SnSTe (space group P3m1)
functional: PBE+D3(BJ)
theoretical band gap: 0.0 eV

Pd<sub>12</sub>Sn<sub>3</sub>Sb (palladium tin antimonide) (space group Pmm2)
functional: DFT (PBEsol)
theoretical band gap: 0.0 eV

LiBiO<sub>3</sub> (lithium bismuth oxide) (space group R-3), lattice parameters set to LiNbO<sub>3</sub> values
functional: WC
theoretical band gap: 1.4 eV
measured: unstrained LiBiO3 (Pccn): optical gap = 1.7 eV (diffuse reflectance)

ilmenite CdSnO3 (space group R-3)
functional: HSE06@PBE
theoretical band gap: 2.7 eV
measured: band gap = 3.07 eV (ilmenite)

Zn<sub>6</sub>S<sub>4</sub>SeTe (space group P3m1)
functional: PBE0+D3(BJ)
theoretical band gap: 1.9 eV

NaYbS<sub>2</sub> (sodium ytterbium sulfide) (space group R-3m), -1% [0001] uniaxial strain
functional: DFT (PBEsol)
remark: 4f levels left out
theoretical band gap: 2.2 eV
measured: unstrained NaYbS2 (R-3m): band gap = 2.7 eV (optical absorption)

Ce<sub>3</sub>ZrO<sub>8</sub> (cerium zirconium oxide) (space group C2/m), pressure: 5 GPa
functional: hybrid DFT (HSE06)
theoretical band gap: 3.8 eV

zinc-blende AlP (space group F-43m)
functional: vdW-DF2
theoretical band gap: 2.0 eV
measured: band gap = 2.45 eV (zincblende, 298 K, indirect)

ordered AlAs<sub>0.5</sub>P<sub>0.5</sub> (space group P-4m2)
functional: DFT (PBE)
theoretical band gap: 1.3 eV

Pb2HfSnO6 (space group Pmm2)
functional: hybrid DFT (HSE06)
theoretical band gap: 3.5 eV

Al<sub>3</sub>As<sub>2</sub>Sb (space group Imm2), +2.4% uniaxial deformation along [100], cell otherwise fixed
functional: hybrid DFT (HSE06)
theoretical band gap: 1.8 eV

alpha-AgAlO<sub>2</sub>, -3.6% [0001] uniaxial strain
functional: GLLB-SC
theoretical band gap: 3.1 eV
measured: unstrained AgAlO2 (3-layer polytype, R-3m): band gap = 3.2 eV (powder, diffuse reflectance)

anti-CdI2-type Ti<sub>2</sub>O (space group P-3m1)
functional: DFT (PBEsol)
theoretical band gap: 0.0 eV

SrGaSnH (strontium gallium tin hydride) (space group P3m1)
functional: hybrid DFT (HSE06)
theoretical band gap: 0.9 eV

Ga<sub>2</sub>NP (space group P-4m2)
functional: DFT (PBEsol)
theoretical band gap: 0.0 eV

ScHf2TaO8 (space group I-4), +1% biaxial strain in the (001) plane
functional: hybrid DFT (HSE06)
theoretical band gap: 5.3 eV

LaBi<sub>2</sub>FeO<sub>6</sub> (lanthanum bismuth iron oxide) (space group R3), pressure: 20 GPa
functional: hybrid DFT (HSE06)
theoretical band gap: 3.1 eV

CdIn<sub>2</sub>SnO<sub>6</sub> (cadmium indium tin oxide) (space group P-3m1)
functional: PBEsol+D3(BJ)
theoretical band gap: 0.0 eV

Ge<sub>5</sub>Si (space group P3m1), (11-20) biaxial strain, ε = +0.75%
functional: rSCAN
theoretical band gap: 0.5 eV

GaN (gallium nitride), (11-20) biaxial strain, ε = +1.5%
functional: PBE+D3
theoretical band gap: 1.5 eV
measured: unstrained GaN (wurtzite, P63mc): band gap = 3.39 eV (298 K)

Ge5SiN8 (space group Pm), +2% biaxial strain in the (100) plane, other dimensions held
functional: PBE+D3(BJ)
theoretical band gap: 2.1 eV

HfZrTi<sub>2</sub>O<sub>8</sub> (hafnium zirconium titanium oxide) (space group Pmm2), shear strain of +4.5% between the [001] and [010] directions
functional: GW (G0W0 from PBE)
theoretical band gap: 3.7 eV

AuAgBrI (space group P3m1)
functional: PBE+D3(BJ)
theoretical band gap: 0.3 eV

γ-AlH<sub>3</sub>
functional: DFT-LDA
theoretical band gap: 2.8 eV
measured: AlH3 (R-3c): optical gap = 3.72 eV (powder, UV-vis diffuse reflectance absorption edge)